Within HSE06, Ir on the Cu site (site 2 of 2) in famatinite-type Cu3AsSe4 (1/12 substitution) is found to have an average DOS within approximately ±0.4 eV of the Fermi level of 0.198 states/eV per atom. Within HSE06, the Ta2Nb2Ru(110) surface (space group I4/mmm) (4.5 Å thin film) is found to have a calculated energy band gap of 0.00 eV. Within r2SCAN, a (101) film of WRh3Al2 (about 11 Å thick ({301} on the underlying tetragonal axes)) is found to have an average DOS within approximately ±0.2 eV of the Fermi level of 0.436 states/eV per atom. A neutral Ni-on-Fe antisite (next to 4 B, 8 Co, 2 Fe and 1 Ni) in Fe3Co4NiB4 (space group Cmm2) (36-atom cell, from the pure elements) was studied in r2SCAN+rVV10, where its ΔEf equals -0.02 eV. the BaCo2Ge2(100) surface (space group I4/mmm) (7.9 Å thin film) was studied in PBEsol, where its avg. NN distance rNN equals 2.479 Å, its film thickness measured between the outermost atomic centers equals 5.404 Å and its minimum nearest-neighbour distance equals 2.236 Å. InGa2As2Sb (space group P1) was studied in r2SCAN, where its crystallographic density Dx equals 5.485 g/cm^3, its avg. NN distance rNN equals 2.516 Å and its Ga–neighbour distance averaged over the 4 closest atoms equals 2.538 Å. Within HSE06, Au3Sn3Bi2Sb (space group P1) is found to have a calculated energy band gap of 0.00 eV. Within PBEsol, Cu on the Ir site in Mo3Ir (space group Pm-3n) (1/8 substitution) is found to have an average DOS within approximately ±0.4 eV of the Fermi level of 1.008 states/eV per atom. Au2Bi3 (space group P63/mmc) was studied in SG4, where its average DOS within approximately ±0.4 eV of the Fermi level equals 0.393 states/eV per atom. Sr on the La site (next to 4 Al and 7 Ga) in La3Ga3Al (space group P-1) (1/12 substitution) was studied in r2SCAN (remark: doubtful: the cells may differ in a second way, such as a distortion that only some of them made, so their differences needn't come from the stated change), where its average DOS within approximately ±0.4 eV of the Fermi level equals 0.694 states/eV per atom. Within BEEF-vdW, the Mg4AuZn3(10-10) surface (space group R-3m) (5.3 Å thin film) (remark: doubtful: it includes the strain energy of another functional's geometry) is found to have a γ_surf of 0.77 J/m2. Within PBEsol+D3(BJ), Au on the B site in CuBS2 (space group I-42d) (1/8 substitution) (remark: doubtful) is found to have a net spin magnetic moment per cell of 0.397 Bohr magnetons and a largest single-site spin moment (m_max) of 0.034 Bohr magnetons. Within HSE06, the Ti3GaO(110) surface (space group Cmcm) (11.8 Å thin film) is found to have a calculated energy band gap of 0.00 eV. When bulk Ti3GaO (Cmcm) is measured, the band gap is 0 eV (metallic, no gap). Within r2SCAN+rVV10, the TaCo5(100) surface (space group Cmmm) (5.3 Å thin film) is found to have a γ_surf of 2.98 J/m2. Within r2SCAN, a neutral Pt-site vacancy (next to 4 Au and 8 Pt) in Pt4NiAu (space group P4/mmm) (supercell size: 24 atoms) is found to have an average DOS within approximately ±0.4 eV of the Fermi level of 0.878 states/eV per atom, a spin polarization P close to the Fermi level of -20.76 %, a net spin magnetic moment per cell of 7.71 Bohr magnetons and a largest single-site spin moment (m_max) of 1.132 Bohr magnetons. Ti6AuAs2 (space group P-62m) was studied in PBEsol, where its calculated energy band gap equals 0.00 eV. Within r2SCAN, the LaPdZnGa2(100) surface (space group I-4m2) (4.3 Å thin film) is found to have a calculated energy band gap of 0.00 eV. Within vdW-DF-cx, the (010) surface of Cs2OsO2F4 (space group C2/m) (6.3 Å film) is found to have an ionisation energy of 4.16 eV. the BaAg4Sb2(100) surface (space group P42/mnm) (8.5 Å thin film) was studied in MACE-MPA-0 (machine-learned potential), where its γ_surf equals 0.48 J/m2. RuRh2Co (space group P4/mmm) was studied in MACE-MPA-0 (machine-learned potential), where its formation energy equals 0.07 eV per atom. Within HSE06, Ti2MoP2 (space group P4/mbm) is found to have an average DOS within approximately ±0.4 eV of the Fermi level of 0.421 states/eV per atom, a Voigt–Reuss–Hill shear modulus of 117.7 GPa, an E_Hill of 294.0 GPa, a C11 of 352.2 GPa, a C12 of 102.6 GPa and a C13 of 135.4 GPa. Within MS0, Ir substituting for Sn in LiNbO3-type ZnSnO3 (space group R3c) (1 in 8) (remark: doubtful: it includes the strain energy of another functional's geometry) is found to have a ΔE_sub of 4.27 eV. the hcp tin(11-20) surface (8.4 Å thin film) was studied in vdW-DF2 (remark: doubtful), where its average DOS within approximately ±0.2 eV of the Fermi level equals 0.511 states/eV per atom. A (100) film of CdCoOS (approximately 11 Å thick, indexed in the ordered unit cell, with Ca on the outermost Cd sites) was studied in PBEsol (remark: doubtful: the cells may differ in a second way, such as a distortion that only some of them made, so their differences needn't come from the stated change), where its total magnetic moment per atom equals 0.59 μ_B/atom.